Computed values

## Cd2BaLi3P3 in R3m, No. 160
r2SCAN+rVV10 results
volume: 20.4 Å³ per atom

## LiRhH in P4/mmm
r2SCAN meta-GGA results
volume: 9.2 Å³ per atom

## AuBaSb in P-6m2, No. 187
r2SCAN+rVV10 results
volume: 30.8 Å³ per atom
experiment: AuBaSb (P63/mmc): volume 30.23 Å³/atom (diffraction)

## AgPb2SbTe4 in Cmmm
r2SCAN+rVV10 results
volume: 31.1 Å³ per atom

## calcia in F-43m, No. 216
r2SCAN+rVV10 results
volume: 17.6 Å³ per atom
experiment: CaO (Fm-3m): volume 13.91 Å³/atom (diffraction)

## Sc2H3P3O9 in P63/m, No. 176
r2SCAN meta-GGA results
volume: 13.8 Å³ per atom
experiment: volume 13.52 Å³/atom (293 K, diffraction)

## Ca3AsH3 in Pm-3m, No. 221
r2SCAN meta-GGA results
volume: 23.8 Å³ per atom

## Ga2InBO6 in Pnma, No. 62
r2SCAN meta-GGA results
volume: 10.0 Å³ per atom

## TiCuS2 in R3m, No. 160
r2SCAN+rVV10 results
volume: 16.2 Å³ per atom

## InMg2RbCl6 in P63/mmc, No. 194
HSE06+D3 results
volume: 24.9 Å³ per atom

## Au2Ta in I4/mmm, No. 139
r2SCAN meta-GGA results
volume: 17.4 Å³ per atom

## LuLi2ON in P3m1, No. 156
r2SCAN meta-GGA results
volume: 10.5 Å³ per atom